Calculated properties

* Zr5Pb3 in P63/mcm: r2SCAN meta-GGA mean atomic volume 23.6 Å^3/atom; vs lab value: volume = 23.04 Å³/atom (diffraction)
* CrCoB$_8$ in P2/m, spin polarisation off: r2SCAN meta-GGA mean atomic volume 7.2 Å^3/atom
* FeSiO$_2$(OH)$_2$ in Pm: r²SCAN+U mean atomic volume 7.5 Å^3/atom
* TiHg in P4/mmm: r2SCAN meta-GGA mean atomic volume 18.6 Å^3/atom; vs lab value: volume = 18.29 Å³/atom (diffraction)
* RhNbO$_4$ in C2/m: r2SCAN meta-GGA mean atomic volume 11.2 Å^3/atom
* Ir2InBi2 in P63/mmc: r2SCAN meta-GGA mean atomic volume 22.8 Å^3/atom
* LaMnFeS$_4$ in P4/nbm: r2SCAN meta-GGA mean atomic volume 22.5 Å^3/atom
* BaPbO$_2$ in Pmn2$_1$: rev-vdW-DF2 mean atomic volume 19.7 Å^3/atom
* K2Mn(SO4)2·2H2O in P-1: r²SCAN+U mean atomic volume 11.8 Å^3/atom; vs lab value: volume = 11.94 Å³/atom (diffraction)
* BiIrS in Pca2$_1$, spin polarisation off: r²SCAN+rVV10 mean atomic volume 19.6 Å^3/atom
* Mg$_3$Au in P6$_3$/mmc: r2SCAN meta-GGA mean atomic volume 18.9 Å^3/atom; vs lab value: volume = 19.72 Å³/atom (diffraction)
* CsTlO2 in R-3m: r2SCAN meta-GGA mean atomic volume 18.4 Å^3/atom